HSE06@PBE gives ordered GaAs₀.₇₅P₀.₂₅ (space group P4̄3m) a theoretical energy band gap of 1.21 eV. Experiment gives GaAs0.75P0.25 (alloy, F-43m) a band gap of 1.72 eV (film, photoluminescence).